Simulation summary

Crystal; Symmetry; Case; Method; Computed band gap [eV]; measured
tetragonal CaTi₂Ir₂; #139; -; HSE12s; 0.00; -
trigonal ordered WSe₁.₅Te₀.₅; #156; +3% equibiaxial strain in (0001), other strain components zero; r2SCAN+rVV10; 0.45; -
rhombohedral Hf₂TaZr₃N₆; #155; -; HSE06; 0.00; -
hexagonal Sc₂TiZn₆; #191; -; r2SCAN; 0.00; -
monoclinic YScCu₄; #12; -; HSE06; 0.00; -
trigonal Ga₄NP₂Sb; #156; -; HSE06; 0.00; -
tetragonal KLiS; #129; -; vdW-DF-cx; 3.30; -
orthorhombic La₂RuP; #38; -; BEEF-vdW; 0.00; -
rhombohedral CsN₃; #166; -; DD-PBE0; 7.11; -
orthorhombic HfNbTa₂Ge₂; #63; under 2.5 GPa; HSE06; 0.00; -
tetragonal SrScPt₂Zn; #119; -; r2SCAN+SOC; 0.00; -
trigonal In₂GaAs₃; #156; -; PBEsol; 0.00; -
orthorhombic La₂Cu₃Ge; #25; in the La₂Zn₃Ge lattice; r2SCAN; 0.00; -
tetragonal Cs₂InCl₅; #107; -; r2SCAN; 4.11; -
tetragonal Zr₃GeO₈; #121; -; DD-r2SCANH; 6.48; -
orthorhombic Zn₆SeSTe₄; #23; (010) plane strained biaxially by -1.6%; PBEsol; 0.29; -
monoclinic Sn₂SSeTe₂; #5; -; HSE06; 1.01; -
Ti3TaC2As2; P3m1; -; PBEsol; 0.00; -
cubic MgTlCl₃; #221; -; vdW-DF-cx; 4.19; -
Heusler HfCo₂Sn; -; -; HSE06; 0.00; -
trigonal IrAl₃; #164; -; vdW-DF-cx; 0.00; -
BaMnSO; P21/m; on the lattice of BaCoSO; HSEsol; 2.95; -
MnFe2; Cmcm; +2.4% biaxial strain in the (100) plane, other dimensions held; LDA; 0.00; -
TiSe; P63/mmc; +1% uniaxial strain along [0001], other dimensions held; HSE06; 0.00; -
hexagonal HgO; #186; -; HSE03; 0.00; HgO (Pnma): band gap 2.2 eV (at an unstated temperature)
triclinic Cu₄Zn₂Ge₂Se₅S₃; #1; -; HSE06; 1.35; -
monoclinic Sr₅MgS₆; #12; uniaxial strain ε = -2.4% along [010]; DD-r2SCANH; 4.22; -
B2 RuAl; #221; strained +1.5% in shear between [001] and [110]; HSEsol; 0.00; unstrained RuAl (Pm-3m): band gap 0 eV (metallic, no gap)
cubic In₂MnCuF₆; #225; -; PBEsol; 0.00; -
trigonal CsPbInCl₆; #149; -; TASK; 4.85; -
tetragonal BaMgZnGa₂; #119; uniaxial strain ε = +2% along [110]; HSE06; 0.00; -
monoclinic Cu₃AgIn; #8; -; HSE06; 0.00; -